First-principles data

Within r2SCAN-L, HfTa2AlC4 [Pmmm] is found to have a density of states N(E) averaged over approximately EF ± 0.2 eV of 0.198 states/eV per atom. Rb2NiBr5 [I4mm] was studied in MS1, where its calculated bandgap energy equals 0.70 eV. InAl3P3Sb [Pmm2] (+3% biaxial strain in the (001) plane, other dimensions held) was studied in DFT-HSE06, where its calculated direct gap Eg,dir equals 1.562 eV, its strain energy equals 21.28 meV atom⁻¹ and its average in-plane stress (σxx + σyy)/2 (tensile > 0) equals 4.499 GPa. InGa3BBi5 [R3m] was studied in DFT-HSE06, where its E_form equals 0.23 eV per atom. Within DFT-HSE06, Fe3IrN [Pm-3m] is found to have a calculated bandgap energy of 0.00 eV. Within rev-vdW-DF2, Li3Tl [Fm-3m] (remark: without LO-TO splitting) is found to have a highest Γ-point phonon frequency of 345 cm-1. Within PET-OMat-S (machine-learned potential), Rh3Zn2Sb [P-3m1] ([11-20] axis strained by +3%, remaining dimensions unchanged) is found to have a frequency of the lowest Γ-point optical mode (negative values denote imaginary frequencies) of 86.14 cm-1. TaB2 (tantalum diboride) [P6_3/mmc] was studied in HISS, where its V/N equals 9.6 Å3/atom. In experiments on TaB2 (P6/mmm), the volume is 8.90 Å³/atom (diffraction).